Calculated properties

C15 NbCo2 (space group Fd-3m) by r²SCAN+SOC → computed energy gap 0.00 eV [lab value: band gap = 0 eV (MgCu2 type, a metal, no gap)]
Nb₇Au (space group P4/mmm) by optB88-vdW → DOS near E_F (about ±0.2 eV) 0.929 states/eV per atom
NbS₂H (space group R3m) by PET-MAD-S 1.6+D3(BJ) (machine-learned potential) → elastic stiffness constant C44 7.18 GPa, Voigt-Reuss-Hill Poisson ratio ν_VRH 0.275
ZnNb₂B₆ (space group P6/mmm) by DFT-PBEsol → cell volume per atom 9.0 Å^3/atom
ordered SnSe₀.₅S₁.₅ (space group R-3m), biaxial ε_∥ = +1.2%, (0001) plane by DFT-r2SCAN → lowest q = 0 optical phonon frequency ν_opt (minus sign if imaginary) 59.45 cm⁻¹
B₇N₄As₃ (space group I-4m2) by evGW0@r²SCAN → computed smallest direct gap 0.872 eV
B1 aluminium nitride, 20 GPa by DFT-r2SCAN → computed smallest direct gap 7.614 eV [lab value: AlN (F-43m): smallest direct gap = 5.93 eV (film, spectroscopic ellipsometry)]
Nb₄AgPd (space group Cmmm) by DFT-HSE06 → cell volume per atom 17.0 Å^3/atom